ordered CdSe0.8Te0.2(100) slab (I-4), 4.9 Å slab
functional: DFT-LDA
calculated smallest direct gap: 1.634 eV
expt.: CdSe0.8Te0.2 (alloy, P63mc): band gap 1.56 eV (film, optical absorption)

TiIrGe (P-62c), Sb substituting for Ge, 1 in 12
functional: SCAN+rVV10
remark: doubtful: it includes the strain energy of another functional's geometry
substitution energy E_sub: 0.82 eV

N2NaTa(110) slab (I-42d), 3.8 Å slab
functional: HSE06 hybrid DFT
calculated smallest direct gap: 2.291 eV

MnTa (Pm-3m)
functional: optB88-vdW
DOS near EF (about ±0.2 eV): 0.266 states/eV per atom
mean Fermi speed: 6.751 10⁵ m/s

ordered Sr0.5Ca0.5AuZn(11-20) slab (P-3m1), 4.5 Å slab
functional: r²SCAN+SOC
calculated energy band gap: 0.00 eV

FH5Rb2Si(100) slab (I4mm), 11.4 Å slab
functional: HSEsol
IP: 4.92 eV

Sn2Ge7C3 (Cm), neutral Ge vacancy (site 1 of 7), 48-atom cell, from the pure elements
functional: MACE-MPA-0 (machine-learned potential)
formation enthalpy: 0.81 eV

Ga3Rh2RuSc3 (P-62m)
functional: DFT (PBEsol)
DOS near EF (about ±0.2 eV): 0.743 states/eV per atom

Ga2MoNb2 (P4/mbm), neutral hydrogen interstitial (H_i), periodic cell with 30 atoms
functional: DFT-LDA
DOS near EF (about ±0.4 eV): 0.475 states/eV per atom

Cs2F6Tc(11-20) slab (P-3m1), 9.3 Å slab
functional: HSE06 hybrid DFT
vacuum work function: 4.63 eV

Cd5ZnSe5Te (Pmm2)
functional: r2SCAN meta-GGA
cell parameter a: 4.320 angstrom
b lattice parameter: 4.340 angstrom
length of lattice vector c: 18.42 angstrom

FeGe2LaRu (I-4m2), neutral carbon interstitial (C_i), 25-atom supercell, elemental reference states
functional: r2SCAN meta-GGA
remark: doubtful: the cells may be in different spin or electronic states, so their differences needn't come from the stated change
formation enthalpy: 1.42 eV

Al2Ca2O5 (Ima2), substitutional rhodium on the calcium site (RhCa), substitution level 1/8
functional: HSE06 hybrid DFT
calculated maximum gap around the Fermi energy: 3.559 eV
calculated HOMO-LUMO energy gap ΔEHL: 3.559 eV
total spin magnetic moment of the cell: 1 Bohr magnetons
largest on-site spin moment: 0.665 Bohr magnetons

AgMgY2 (Fm-3m), neutral magnesium-on-silver antisite (MgAg), 32-atom supercell, elemental reference states
functional: PET-OMat-S (machine-learned potential)
formation enthalpy: 0.32 eV

zinc-blende HgTe, substitutional rhodium on the mercury site (RhHg), substitution level 1/16
functional: HSE06 hybrid DFT
remark: doubtful
calculated maximum gap around the Fermi energy: 0.217 eV
calculated HOMO-LUMO energy gap ΔEHL: 0.217 eV
total spin magnetic moment of the cell: 1 Bohr magnetons
largest on-site spin moment: 0.495 Bohr magnetons
expt.: undoped HgTe (F-43m): band gap 0.0 eV (300 K)

Au5Ta (P4/mmm), neutral vacancy on the gold sublattice (VAu) (site 3 of 3), periodic cell with 24 atoms
functional: DFT (PBEsol)
DOS near EF (about ±0.4 eV): 0.485 states/eV per atom

CN3Nb2Ti2(110) slab (P4/mmm), 6.5 Å slab
functional: HSE06 hybrid DFT
calculated energy band gap: 0.00 eV

RaPdO3 (P63mc)
functional: TASK
calculated maximum gap around the Fermi energy: 1.933 eV
calculated HOMO-LUMO energy gap ΔEHL: 1.933 eV

Mg3Cd4Se2Te5 (P1), Hg substituting for Cd (site 1 of 4), 1 in 8
functional: DFT (PBEsol)
calculated maximum gap around the Fermi energy: 1.028 eV
calculated HOMO-LUMO energy gap ΔEHL: 1.028 eV

CoLa3(100) slab (Pnma), 3.5 Å slab
functional: DFT (PBEsol)
vacuum work function: 2.76 eV

BiAlO3, (001) film, about 10 Å thick (on the ordered crystal's own axes)
functional: HSE06 hybrid DFT
calculated smallest direct gap: 3.195 eV

Mo2Nb2Zr(001) slab (Cmcm), 7.0 Å slab
functional: BEEF-vdW
remark: doubtful: it includes the strain energy of another functional's geometry
E_surf: 2.31 J/m^2

As4GaIn5Sb2 (P3m1), substitutional tin on the arsenic site (SnAs) (site 1 of 4), substitution level 1/12
functional: BEEF-vdW
remark: doubtful: it includes the strain energy of another functional's geometry
substitution energy E_sub: 1.13 eV

beta-CNb2 (P-31m), substitutional sodium on the niobium site (NaNb), substitution level 1/18
functional: r2SCAN meta-GGA
cell parameter a: 5.439 angstrom
length of lattice vector c: 4.972 angstrom
avg. dopant–NN distance (3 neighbors): 2.324 angstrom
relative variation of the volume per atom: 0.840 %